Calculated properties

Q: What does PET-OMat-S (machine-learned potential) give for Al₄NAsSb₂ (#156)?
A: The atomic volume is 23.0 Å3/atom.

Task: estimate the PBEsol result for NaPbCoH₆ (#8).
Answer: atomic volume 10.1 Å3/atom

Task: estimate the r2SCAN result for La₂Y₂PtCu₃ (#8).
Answer: atomic volume 23.4 Å3/atom

Task: estimate the r2SCAN result for Ge₆Si₃C (#119).
Answer: atomic volume 19.6 Å3/atom

Task: estimate the PBEsol result for In3BN4 (Imm2).
Answer: atomic volume 13.3 Å3/atom

Task: estimate the PBEsol result for Na₂TlInI₄ (#74).
Answer: atomic volume 36.7 Å3/atom

Q: What does r2SCAN+rVV10 give for Sb₂Se₂Te (#160)?
A: The atomic volume is 28.9 Å3/atom.
Measurements on it find a volume of 28.79 Å³/atom (diffraction).

Q: What does r2SCAN give for PtCo2Ni2Si10 (R3m) (at 3 GPa)?
A: The atomic volume is 13.1 Å3/atom.